Computed values

As measured, Sr2MgMoO6 (I4/m) has a band gap of 2.7 eV (powder, diffuse reflectance).
Task: estimate the r2SCANh result for Sr2MgMoO6 (space group I4/m).
Answer: computed minimum direct band gap 3.42 eV, volumetric mass density 5.33 g/cc and energy above the convex hull of competing phases -34 meV per atom